[PBE] NiNbSi2 [Pmmm]: N(E) within ~0.2 eV of E_F = 0.503 states/eV per atom, mean Fermi speed = 4.207 10⁵ m/s
[PBE] Ni4TiGeO8 [F-43m]: largest atomic spin magnetic moment = 1.568 μB
[HSE06] ordered PbS₀.₅Se₀.₅ [No. 129], +1.5% (001) biaxial strain, out-of-plane dimension fixed: calculated E_gap = 1.0 eV; vs expt.: unstrained PbS0.5Se0.5 (alloy, Fm-3m): band gap 0.33 eV (300 K)
[LDA] ordered W₀.₅Mo₀.₅Te₂ [No. 6], [010]–[001] shear strain: +1.5%: N(E) within ~0.4 eV of E_F = 0.336 states/eV per atom
[r2SCAN+D3(BJ)] ordered Mg₀.₅Zn₀.₅O [No. 115], P = 5 GPa: volume per atom = 11 Å^3/atom
[SCAN] RhAuCd₄ [No. 97]: calculated E_gap = 0.0 eV
[optB88-vdW] ordered Zr₀.₅Hf₀.₅C [No. 59]: N(E) within ~0.2 eV of E_F = 0.141 states/eV per atom
[HSE06@PBE] 3R-MoSSe [R3m], -2% uniaxial strain along [11-20]: calculated min. direct gap = 2.256 eV
[rev-vdW-DF2] BaAl₂ [No. 227]: K_0 = 43 GPa
[LDA] NiCu₂Zn [No. 123]: cell parameter a = 3.493 Å, unit-cell parameter c = 3.597 Å, volumetric mass density = 9.501 g/cm^3, average nearest-neighbor distance ⟨d_NN⟩ = 2.470 Å; vs expt.: a = 3.635, c = 3.635 Å (diffraction)
[LDA] Ti2S3Se, sheet, +2% uniaxial strain along a shortest lattice vector: calculated min. direct gap = 0.605 eV
[r²SCAN] Ge₂Sb₂S₅ [No. 8], (001) plane strained biaxially by -2%: strain energy = 6.557 meV/atom, mean in-plane stress (negative in compression) = -2.218 GPa
[PBE] TaRuO₄ [No. 65]: ΔH_f = -1.9 eV per atom
[AM05] TaMoC₂ [No. 123]: volume per atom = 11 Å^3/atom
[LDA] GeSb₂S₂Te₂ [No. 160], (0001) plane strained biaxially by +1%: calculated min. direct gap = 0.584 eV
[PBEsol] LiBiZr₂O₆ [No. 25]: electron band mass = 1.14 m0
[PBEsol] PdCoGaAl [No. 99], P = 8 GPa: N(E) within ~0.2 eV of E_F = 0.455 states/eV per atom, mean Fermi speed = 5.183 10⁵ m/s, spin polarization near the Fermi level = 14.46 %, largest atomic spin magnetic moment = 0.441 μB
[PBE] Ca2MgPbGe2 [P-4m2], +1.2% biaxial strain in the (110) plane (remark: doubtful): N(E) within ~0.2 eV of E_F = 0.192 states/eV per atom
[PBEsol+D3] AgGaSeTe [No. 156], in the InGaSeTe lattice: N(E) within ~0.4 eV of E_F = 0.609 states/eV per atom
[PBE] Li2Be2CTe [P4mm], at 15 GPa: volume per atom = 11 Å^3/atom
[PBE] YAl₅N₆ [No. 156], (112̄0) plane strained biaxially by +4.5%: volume per atom = 13 Å^3/atom
[PBE] Bi2TiAlO6 [P4/mmm]: volumetric mass density = 8.301 g/cm^3, average nearest-neighbor distance ⟨d_NN⟩ = 2.074 Å, cell parameter a = 3.899 Å, unit-cell parameter c = 7.749 Å, ⟨d⟩ from the Ti site to its 6 NNs = 1.963 Å
[PET-MAD-S 1.6 (machine-learned potential)] Ag₂Pb [No. 225]: ΔH_f = 0.3 eV per atom
[PBEsol] ordered AlAs₀.₂₅Sb₀.₇₅ [No. 160], (0001) plane strained biaxially by +1% (remark: without LO-TO splitting): highest-frequency Γ mode without LO–TO splitting = 350 cm-1
[r2SCAN+D3(BJ)] chalcopyrite MgSnAs2 [I-42d]: electron band mass = 0.09 m0
[PBEsol] HfSi3O8 [Fmm2], at 1.5 GPa: cell parameter a = 5.447 Å, cell length b = 12.89 Å, unit-cell parameter c = 13.78 Å, volumetric mass density = 2.683 g/cm^3, average nearest-neighbor distance ⟨d_NN⟩ = 1.636 Å, minimum first-shell distance around Si = 1.607 Å
[GFN1-xTB (tight binding)] ordered W₀.₅Mo₀.₅S₁.₅Se₀.₅ [No. 156] (remark: doubtful: it relaxed to a cell whose proportions differ from the given one's by over 8%): volume per atom = 18 Å^3/atom
[r²SCAN] ScGaGeO [No. 166]: N(E) within ~0.2 eV of E_F = 0.119 states/eV per atom
[rSCAN] Sn2GeSeTe2 [P3m1] (remark: doubtful: it includes the strain energy of another functional's geometry): ΔH_f = -0.2 eV per atom
[PW91] ordered LiTa₀.₅Nb₀.₅PCl [No. 187]: calculated E_gap = 0.0 eV
[PBEsol] Pt₃TeS₂Se₃, 2D sheet, ε_biax = -1% in plane: IP = 5.6 eV
[PBE] diiron silicide (Fe₂Si) [No. 194]: N(E) within ~0.2 eV of E_F = 0.921 states/eV per atom, spin polarization near the Fermi level = -36.91 %, largest atomic spin magnetic moment = 2.349 μB